When orthorhombic CdInO(BO3) in #62 is calculated with DFT-r2SCAN, the B0 is 135 GPa. When monoclinic Mg5Cd24SiSe30 in #5 is calculated with HSEsol, the mean atomic volume is 27.6 Å3/atom. We ran an estimate of Ce³⁺'s light (PBEsol ΔSCF and a learned potential's force constants) on trigonal KGd3S4F2 in #164 and found that its estimated Ce³⁺ Stokes shift is 0.41 eV and its estimated FWHM of each of the two Ce³⁺ emission bands at room temperature is 250 meV. When Ti4GaGe in P-6 is calculated with revTPSS, the magnetic moment is 0.00 μB per atom. We ran DFT-r2SCAN on tetragonal Li-Hf-Rh-Ga compound LiHfRh4Ga2 in #123 and found that its formation energy is -0.85 eV per atom. When trigonal Cu3PO4 in #164 is calculated with DFT-r2SCAN, the magnetic moment is 0.00 μB per atom. We ran DFT-PBEsol on monoclinic BaLaPd4GeSi3(10-3) in #11 and found that its surface energy γ is 1.08 J/m². We ran DFT-HSE06 on monoclinic LaYSi2B2O10 in #7 and found that its formation energy is -3.11 eV per atom. We ran DFT-r2SCAN on pyrochlore La2Zr2O7(331) (another cut of the same face) and found that its surface energy γ is 1.26 J/m². When cubic barium zinc aluminum silicide (Ba4Zn3Al4Si16) in #218 is calculated with DFT-r2SCAN, the average vacancy-set energy is 2.00 eV. When monoclinic cadmium tin selenide (Cd14SnSe16) in #8 is calculated with r2SCAN+rVV10, the lowest optical phonon frequency at Γ is 29 cm^-1 and the highest phonon frequency at Γ with the non-analytical term correction is 243 cm^-1. When trigonal Zr-Ta compound ZrTa2 in #164 is calculated with DFT-r2SCAN, the magnetic moment is 0.00 μB per atom. We ran r2SCAN+rVV10 on cubic La3AsTe3 in #198 and found that its ρ is 6.73 g cm⁻³, its energy relative to the most stable decomposition products is 17 meV atom⁻¹ and its cohesive energy per atom is 5.18 eV per atom. When tetragonal protactinium ruthenium germanide (PaRu2Ge2) in #139 is calculated with DFT-r2SCAN, the shear modulus G is 74 GPa and the Young's modulus (Y) is 193 GPa. When tetragonal Li-Ta-Os compound LiTa3Os4 in #141 is calculated with DFT-r2SCAN, the shear modulus G is 138 GPa and the Young's modulus (Y) is 354 GPa. When rhombohedral Zn3TeO6 in #148 is calculated with DFT-r2SCAN, the shear modulus G is 39 GPa and the Young's modulus (Y) is 107 GPa.